{"compound": "Pd13Ge2", "space_group": "P-1", "method": "r2SCAN", "cell volume per atom [Å3/atom]": 14.9}
{"compound": "ordered Cd0.2Zn0.8Se", "space_group": "I-4m2, No. 119", "method": "r2SCAN", "cell volume per atom [Å3/atom]": 23.9}
{"compound": "Lu2IrIn", "space_group": "Fm-3m, No. 225", "method": "r2SCAN+rVV10", "cell volume per atom [Å3/atom]": 20.9}
{"compound": "ZnSnF4", "space_group": "P-1, No. 2", "method": "r2SCAN+rVV10", "cell volume per atom [Å3/atom]": 13.2}
{"compound": "Pr24Mg7Pd", "space_group": "P4/mmm, No. 123", "system": "spin-paired calculation", "method": "r2SCAN", "cell volume per atom [Å3/atom]": 32.0}
{"compound": "MgFeGaO4", "space_group": "Imma, No. 74", "method": "HSE06", "cell volume per atom [Å3/atom]": 10.6}
{"compound": "beta-Al2TiO5", "space_group": "Cmcm", "method": "r2SCAN", "cell volume per atom [Å3/atom]": 10.1}
{"compound": "La3Cd", "space_group": "Pm-3m, No. 221", "method": "r2SCAN", "cell volume per atom [Å3/atom]": 32.5}
{"compound": "LiAuGa", "space_group": "P63/mmc, No. 194", "method": "r2SCAN", "cell volume per atom [Å3/atom]": 16.1}
{"compound": "Sr8Pa3RuF44", "space_group": "P1, No. 1", "method": "r2SCAN", "cell volume per atom [Å3/atom]": 16.2}
{"compound": "FeTi2O5", "space_group": "C2/c", "method": "r2SCAN", "cell volume per atom [Å3/atom]": 10.6, "lab value": "FeTi2O5 (Cmcm): volume = 11.62 Å³/atom (diffraction)"}
{"compound": "CaCu7P8N16", "space_group": "I-4, No. 82", "method": "B3LYP", "cell volume per atom [Å3/atom]": 10.3}